Computed values

the Hubbard-I limit (on PBEsol, with multiplets scaled to measurement) run on tetragonal Eu2BrClF2 (P4mm, No. 99) finished: valence of the f ion in the Hubbard-I limit = 2
DFT (r2SCAN) run on rhombohedral gadolinium oxyfluoride (R-3m, No. 166) finished: largest atom-resolved magnetic moment = 6.87 μB, saturation magnetic polarisation J_s = 0.00 T, FM stabilisation energy against the most favourable competing order = -3 meV per magnetic atom
DFT (r2SCAN) run on orthorhombic BiPtEu2 (Cmcm, No. 63) finished: calculated bandgap energy = 0.00 eV
r2SCAN+rVV10 run on hexagonal BaAg3KS3 (P-6c2, No. 188) finished: volumetric mass density = 4.74 g/cm^3, energy above the convex hull of competing phases = 43 meV per atom, cohesive energy = 3.67 eV atom⁻¹
DFT (PBE) run on zircon-type CrTmO4 finished: volumetric mass density = 6.07 g/cm^3, energy above the convex hull of competing phases = -39 meV per atom, electronic density of states at the Fermi level N(E_F) = 0.69 per eV per atom
r2SCAN+rVV10 run on orthorhombic H2SBr2 (Imm2, No. 44) finished: average volume per atom = 20.7 A^3/atom
r2SCAN+rVV10 run on hexagonal LuNaTe2 (P6_3/mmc, No. 194) finished: net spin moment = 0.00 μ_B/atom
DFT (r2SCAN) run on tetragonal beryllium carbonate (I-4, No. 82) (remark: without LO-TO splitting) finished: top zone-centre optical mode = 1698 cm⁻¹
hybrid DFT (HSE06) run on cubic potassium hexafluoroaluminate finished: calculated E_g (direct) = 8.83 eV
DFT (PBE) run on berlinite AlPO4 (P3221) finished: volumetric mass density = 2.46 g/cm^3, energy above the convex hull of competing phases = 9 meV per atom, cohesive energy = 5.85 eV atom⁻¹ [experimental value: density = 2.618 g/cm³ (berlinite, hexagonal, X-ray)]
r2SCAN+U run on tetragonal LiMnO6P (P4_2/m, No. 84) finished: formation energy from the elements = -1.93 eV atom⁻¹
r2SCAN+rVV10 run on tetragonal InBa2AgO4 (P4/mmm, No. 123) finished: formation energy from the elements = -2.11 eV atom⁻¹
r2SCAN+rVV10 run on monoclinic HgAgI3 (Cc, No. 9), NM calculation finished: average volume per atom = 37.3 A^3/atom
optB86b-vdW run on InIBr2 (C2/m) finished: net spin moment = 0.00 μ_B/atom
DFT (PBE) run on Sr2BiUTe2 (C2/m) finished: largest atom-resolved magnetic moment = 2.70 μB, saturation magnetic polarisation J_s = 0.16 T, magnitude of the spin polarisation of the Fermi-level density of states = 92 %, FM stabilisation energy against the most favourable competing order = 1 meV per magnetic atom
DFT (r2SCAN) run on ZnMoO4 (Fd-3m) finished: volumetric mass density = 4.76 g/cm^3, cohesive energy = 4.98 eV atom⁻¹ [experimental value: ZnMoO4 (P-1): density = 4.34 g/cm³]